Compound	Space group	Theory	Bulk elastic modulus [GPa]	observed
Bi12O20Ti	I23	PBE+D3	59	-
CeRhAs	Pnma	PBE+D3	115	bulk modulus = 70 GPa (250 K, synchrotron powder XRD in a diamond anvil cell to 2.5 GPa)
BaV2O6·H2O	P212121	optB88-vdW	36	-
lanthanum phosphate	P21/c	revPBE+D3	108	bulk modulus = 99 GPa (monazite)
reedmergnerite (BNaO8Si3)	-	vdW-DF3-opt2, Reuss's bound, as under hydrostatic pressure	70	bulk modulus = 69 GPa (reedmergnerite, single crystal, high-pressure X-ray diffraction)
trimanganese tetraoxide	I41/amd	DFT-HSE06	140	bulk modulus = 137.4 GPa
ceria (CeO2)	Fm-3m	vdW-DF2	154	bulk modulus = 195 GPa (cubic fluorite, single crystal, high-pressure single-crystal XRD)
thorianite (thoria)	-	B3LYP	191	bulk modulus = 193 GPa (298 K)
nickel	-	r2SCAN+D4	226	bulk modulus = 176 GPa (fcc, commercial purity)
L12 Al3Li	-	rVV10	64	-
AlB2-type MgB2	P6/mmm	RPBE	142	bulk modulus = 151 GPa
yttrium nickel borocarbide	I4/mmm	DFT-r2SCAN	195	bulk modulus = 180 GPa (body-centred tetragonal borocarbide, single crystal, resonant ultrasound spectroscopy)